Simulation summary

[an independent-particle absorption spectrum (r²SCAN, shifted to HSE06's gap)] LaCrOS2 (Pnma): long-wave birefringence by independent particles = 0.262, spread of the onset of absorption between polarisations = 0.15 eV, long-wave refractive index by independent particles = 2.68, electronic permittivity by independent particles = 7.20, limiting solar efficiency of a film 50 nm thick = 7.2 %, calculated height of the onset of absorption above the band gap = 0.48 eV
[r²SCAN with independent particles and HSE06's gap, at long wavelengths] NdS2 (P21/c): long-wave birefringence by independent particles = 0.362, long-wave refractive index by independent particles = 2.82
[r²SCAN+U with independent particles and r²SCAN+U's gap, at long wavelengths] monoclinic Cu2FeNa3O6 (C2/m): long-wave birefringence by independent particles = 3.215, long-wave refractive index by independent particles = 3.49
[r²SCAN with independent particles and HSE06's gap, at long wavelengths] beta-MgMoO4 (C2/m): long-wave birefringence by independent particles = 0.030, long-wave refractive index by independent particles = 1.91 [measured: refractive index = 1.82 (powder, at 589 nm, least principal value, grain immersion in white light)]
[r²SCAN+rVV10 with independent particles and HSE06's gap, at long wavelengths] tetragonal ordered Mg0.5Cd0.5Te (P-4m2): long-wave birefringence by independent particles = 0.001, long-wave refractive index by independent particles = 2.46
[r²SCAN+U with independent particles and r²SCAN+U's gap, at long wavelengths] starovaite (Cu5KO13V3): long-wave birefringence by independent particles = 0.153, long-wave refractive index by independent particles = 2.29
[r²SCAN with independent particles and HSE06's gap, at long wavelengths] orthorhombic AlN2Y (Pna2_1): long-wave birefringence by independent particles = 0.053, long-wave refractive index by independent particles = 2.25
[r²SCAN+rVV10 with independent particles and HSE06's gap, at long wavelengths] Cu2MgGeSe4 (I-42m): long-wave birefringence by independent particles = 0.163, long-wave refractive index by independent particles = 2.85
[r²SCAN with independent particles and HSE06's gap, at long wavelengths] GeO3Zn ilmenite: long-wave birefringence by independent particles = 0.021, long-wave refractive index by independent particles = 1.91
[r²SCAN with independent particles and HSE06's gap, at long wavelengths] 2H-Te2W (P6_3/mmc): long-wave birefringence by independent particles = 0.683, long-wave refractive index by independent particles = 3.81
[r²SCAN with independent particles and HSE06's gap, at long wavelengths] tetragonal Ag2CdSiTe4 (I-4): long-wave birefringence by independent particles = 0.025, long-wave refractive index by independent particles = 2.90
[r²SCAN with independent particles and HSE06's gap, at long wavelengths] calcite-type CMnO3: long-wave birefringence by independent particles = 0.189, long-wave refractive index by independent particles = 1.74 [measured: size of the birefringence = 0.219 (rhodochrosite, at 589 nm), refractive index = 1.738 (calcite type, geometric mean of ordinary (twice) and extraordinary indices)]
[r²SCAN with independent particles and HSE06's gap, at long wavelengths] monoclinic CsS2Sb (P2_1/c): long-wave birefringence by independent particles = 0.336, long-wave refractive index by independent particles = 2.41
[r²SCAN with independent particles and HSE06's gap, at long wavelengths] wurtzite MgSe (P6_3mc): long-wave birefringence by independent particles = 0.017, long-wave refractive index by independent particles = 2.08 [measured: MgSe (phase not stated): refractive index = 2.42 (at 589 nm)]
[r²SCAN with independent particles and HSE06's gap, at long wavelengths] trigonal Ge2O6Zr (P-31m): long-wave birefringence by independent particles = 0.001, long-wave refractive index by independent particles = 1.97
[r²SCAN+U with independent particles and r²SCAN+U's gap, at long wavelengths] tetragonal CuGd2O4 (I4/mmm): long-wave birefringence by independent particles = 0.415, long-wave refractive index by independent particles = 2.39
[r²SCAN with independent particles and HSE06's gap, at long wavelengths] trigonal GeInTe3 (P-31m): long-wave birefringence by independent particles = 0.237, long-wave refractive index by independent particles = 3.57
[r²SCAN+rVV10 with independent particles and HSE06's gap, at long wavelengths] tetragonal In2P4SnZn (I-42m): long-wave birefringence by independent particles = 0.011, long-wave refractive index by independent particles = 3.08
[r²SCAN+U with independent particles and r²SCAN+U's gap, at long wavelengths] tetragonal CaMnO4Sr (I4mm): long-wave birefringence by independent particles = 0.001, long-wave refractive index by independent particles = 2.38
[r²SCAN with independent particles and HSE06's gap, at long wavelengths] MgTiN2 (R-3m): long-wave birefringence by independent particles = 0.417, long-wave refractive index by independent particles = 2.95
[r²SCAN with independent particles and HSE06's gap, at long wavelengths] tetragonal CuGaTe4Zn2 (I-42m): long-wave birefringence by independent particles = 0.027, long-wave refractive index by independent particles = 2.89
[an independent-particle absorption spectrum (r²SCAN+rVV10, shifted to HSE06's gap)] cubic ordered Mg0.75Zn0.25O (Pm-3m): long-wave birefringence by independent particles = 0.000, spread of the onset of absorption between polarisations = 0.00 eV, long-wave refractive index by independent particles = 1.79, electronic permittivity by independent particles = 3.19, calculated height of the onset of absorption above the band gap = 1.11 eV
[r²SCAN with independent particles and HSE06's gap, at long wavelengths] tetragonal AgAsIn2Te2 (I-4m2): long-wave birefringence by independent particles = 0.048, long-wave refractive index by independent particles = 3.15
[r²SCAN+U with independent particles and r²SCAN+U's gap, at long wavelengths] FeTiO3 (Cc): long-wave birefringence by independent particles = 0.184, long-wave refractive index by independent particles = 2.45 [measured: FeTiO3 (ilmenite, R-3): refractive index = 2.7 (at 589 nm, in the basal plane)]
[r²SCAN with independent particles and HSE06's gap, at long wavelengths] ScSbTe3 (Pnma): long-wave birefringence by independent particles = 0.290, long-wave refractive index by independent particles = 3.83
[r²SCAN+rVV10 with independent particles and HSE06's gap, at long wavelengths] SiTeS (C2/m): long-wave birefringence by independent particles = 0.469, long-wave refractive index by independent particles = 2.43
[r²SCAN with independent particles and HSE06's gap, at long wavelengths] trigonal ordered AlSe0.5S0.5 (P3m1): long-wave birefringence by independent particles = 0.194, long-wave refractive index by independent particles = 2.89
[r²SCAN+rVV10 with independent particles and HSE06's gap, at long wavelengths] tetragonal CaH6Mg2 (P4/mmm): long-wave birefringence by independent particles = 0.051, long-wave refractive index by independent particles = 1.84
[r²SCAN with independent particles and HSE06's gap, at long wavelengths] wolframite-type NbO4Sc: long-wave birefringence by independent particles = 0.106, long-wave refractive index by independent particles = 2.16
[r²SCAN with independent particles and HSE06's gap, at long wavelengths] orthorhombic CaO5Si2 (Pbam): long-wave birefringence by independent particles = 0.031, long-wave refractive index by independent particles = 1.75
[r²SCAN+rVV10 with independent particles and HSE06's gap, at long wavelengths] InGaS3 (P61): long-wave birefringence by independent particles = 0.020, long-wave refractive index by independent particles = 2.37
[r²SCAN with independent particles and HSE06's gap, at long wavelengths] sulvanite-type Cu3S4Ta (P-43m): long-wave birefringence by independent particles = 0.000, long-wave refractive index by independent particles = 2.41 [measured: Cu3S4Ta (P-43m): refractive index = 2.45 (film, at 477 nm, optical interference fringes)]